crystal  symmetry  system  method  remark  result  experimental value
Ge5SiN8  Pm  -0.5% uniaxial strain along [010]  PBEsol  -  electron band mass 0.29 m_0  -
SnSiO4  R-3m  -  SevenNet-0 (machine-learned potential)  -  ΔH_f -2.0 eV atom⁻¹  -
tetragonal KMnP  P4/nmm, #129  -  PET-OMat-S (machine-learned potential)  not the ground state  volume per atom 26 Å^3/atom  volume = 22.77 Å³/atom (diffraction)
wurtzite GaP  P63mc, #186  -  PW91  -  volume per atom 21 Å^3/atom  GaP (F-43m): volume = 20.24 Å³/atom (diffraction)
rhombohedral Co4GeSi3  R3, #146  under biaxial strain of -0.5% in the (0001) plane  GFN1-xTB (tight binding)  -  strain energy per atom 0.448 meV atom⁻¹; mean in-plane stress σ_∥ (positive = tensile) -1.306 GPa  -
rhombohedral MnOsPtGa  R3m, #160  -  PBE  -  mean density of states in a window of roughly ±0.4 eV centred on E_F 0.624 states/eV per atom; largest on-site spin moment 3.431 μB  -
Hf2SSe3  -  2D form, biaxial strain ε_∥ = +3%  HSE06@PBE  -  IP 6.4 eV  -
Ti2VCN2  Imm2  -  optB86b-vdW  -  mean density of states in a window of roughly ±0.2 eV centred on E_F 0.461 states/eV per atom  -
hexagonal Mn3Ni3BiP2  P-6, #174  -  PBEsol  -  mean density of states in a window of roughly ±0.2 eV centred on E_F 0.746 states/eV per atom; spin polarization around the Fermi energy -12.99 %; largest on-site spin moment 2.830 μB  -
ZrGa2-type TiAl2  -  -  PET-OMAD-S (machine-learned potential)  -  softest optical mode frequency at q = 0 (negative if unstable) 213.6 1/cm  -
cubic BaZrO3  -  under biaxial strain of -1.5% in the (001) plane  PBEsol  -  volume per atom 15 Å^3/atom  unstrained BaZrO3 (Pm-3m): volume = 14.73 Å³/atom (diffraction)
Pb2ZrHfO6  P4mm  -  GW (G0W0@PBE)  -  calculated direct band gap 2.678 eV  -
trigonal AuSbSeTe  P3m1, #156  at the lattice parameters of AgSbSeTe  SevenNet-l3i5 (machine-learned potential)  without LO-TO splitting  highest phonon wavenumber at q = 0 (without LO–TO splitting) 137 1/cm  -
cubic Au3Cd  Pm-3m, #221  -  PET-OMAD-S (machine-learned potential)  -  volume per atom 17 Å^3/atom  Au3Cd (P4/mmm): volume = 17.46 Å³/atom (diffraction)
tetragonal InAuSb2  P-4m2, #115  -  SevenNet-l3i5 (machine-learned potential)  -  elastic stiffness constant C11 55.99 GPa; elastic stiffness constant C12 31.87 GPa; elastic stiffness constant C13 36.40 GPa; elastic stiffness constant C33 36.56 GPa; elastic stiffness constant C44 -64.58 GPa  -
SrAl2ZrO6  P4/mmm  -  rigid-ion Morse (force field)  -  volume per atom 10 Å^3/atom  -
L12 Ni3Mn  Pm-3m  -  AM05  doubtful  average Fermi velocity 2.140 10⁵ m/s  -
monoclinic MgZn7Se8  Pm, #6  -  PBEsol  -  hole eff. mass (directional harmonic avg.) 0.279 m_0  -
Al3InN4  I4/mmm  +2.4% uniaxial strain along [001], other dimensions held  r2SCAN  -  strain energy per atom 6.548 meV atom⁻¹; uniaxial tensile stress (negative in compression) 9.128 GPa  -
tetragonal Fe5Co2Pd3  P4/mmm, #123  -  rev-vdW-DF2  -  DOS(E_F) 0.941 states/eV per atom; spin polarization around the Fermi energy -66.36 %; largest on-site spin moment 2.957 μB  -
WNbTe4  -  sheet, +2% biaxial strain in its plane  PBE  -  work function φ 4.9 eV  -
trigonal SnSi5C4Ge2  P3m1, #156  -  PET-OMat-S (machine-learned potential)  -  volume per atom 15 Å^3/atom  -
monoclinic GeSi2  C2/m, #12  +1.2% [100] uniaxial strain  PBEsol  -  calculated E_gap 0.4 eV  -
monoclinic As2Se3  C2/m, #12  at the lattice parameters of As2Te3  HSE06  -  calculated direct band gap 0.880 eV  unstrained As2Se3 (phase not stated): smallest direct gap = 2.2 eV (single crystal, optical absorption and photoconduction)
monoclinic Ca2Br3Cl  Pm, #6  -  r2SCAN  -  volume per atom 32 Å^3/atom  -
orthorhombic La4CuVO8  Cmmm, #65  -  PBE+U  -  unit cell dimension a 5.543 Å; unit-cell parameter b 12.72 Å; lattice parameter c 5.608 Å  -
tetragonal PbSnO2  P4mm, #99  +2% [001] uniaxial strain  SevenNet-l3i5+D3(BJ) (machine-learned potential)  -  strain energy per atom 0.792 meV atom⁻¹; uniaxial tensile stress (negative in compression) 0.671 GPa  -
A15 V3As  Pm-3n, #223  under biaxial strain of +1% in the (110) plane  PBEsol  without LO-TO splitting  highest phonon wavenumber at q = 0 (without LO–TO splitting) 295 1/cm  -
monoclinic ScBiO3  Cc, #9  under biaxial strain of -3.6% in the (100) plane  r2SCAN  doubtful  strain energy per atom 24.94 meV atom⁻¹; mean in-plane stress σ_∥ (positive = tensile) -8.101 GPa  -
monoclinic Hf2Si2SO7  Cm, #8  -  r2SCAN  -  hole eff. mass (directional harmonic avg.) 1.522 m_0  -
cubic Pb4Se3S  Pm-3m, #221  -  MACE-MPA-0 (machine-learned potential)  -  longitudinal sound speed in the polycrystalline material 3.118 km s⁻¹; polycrystalline shear wave velocity 1.701 km s⁻¹; Debye temperature from elastic constants 182.7 K  -
Ba2RuNbO6  P4/mmm  at 7.5 GPa  r2SCAN  -  mean density of states in a window of roughly ±0.2 eV centred on E_F 0.184 states/eV per atom; spin polarization around the Fermi energy -77.51 %; largest on-site spin moment 0.720 μB  -